DFT results

lanthanum ferrite (LaFeO3) (P4/mbm) | DFT-HSE06 | largest single-site spin moment (m_max): 4.175 μ_B [measured: LaFeO3 (orthorhombic perovskite, Pnma): ordered moment = 4.6 μB (for Fe)]
Ta4HfN4 (I4/m) | PET-OMat-S (machine-learned potential) | mean atomic volume: 11.9 Å3/atom
BiCdZn3 (P2_1/m) | DFT-PBEsol | lowest ω_opt(Γ) (< 0 if imaginary): 28.21 cm-1
C4H5BrN2O (P-1) | HSE06+D3(BJ) | calculated lowest direct bandgap: 5.234 eV | directional harmonic mean hole mass ⟨1/m_h*⟩⁻¹: 3.083 m_0
SnCaCs2O4 (P2/m) | DD-RSH-CAM | calculated band gap: 4.77 eV
ZnGa5 (Cmmm) | vdW-DF3-opt1 (remark: doubtful: it includes the strain energy of another functional's geometry) | formation enthalpy: 0.04 eV per atom
Pb3MgS3Se (R3m) | SevenNet-l3i5 (machine-learned potential) | formation enthalpy: -0.72 eV per atom
Mg2Si (Fm-3m), +1.6% uniaxial strain along [111] | optB88-vdW | energy relative to the unstrained structure: 1.777 meV per atom | stress along the uniaxial loading direction (positive for tension): 1.662 GPa
Al3AsS3 (Cm) | DFT-PBEsol (remark: without LO-TO splitting) | highest Γ-point phonon frequency: 502 cm-1
Sn2CSi5 (Cmm2) | DFT-r2SCAN | mean atomic volume: 20.4 Å3/atom
C5H10N10O2 (P-1) | r2SCAN+D3(BJ) (remark: doubtful: the cell isn't fully relaxed) | calculated band gap: 3.59 eV
SeS (C2) | r2SCAN+D3(BJ) | directional harmonic mean hole mass ⟨1/m_h*⟩⁻¹: 0.912 m_0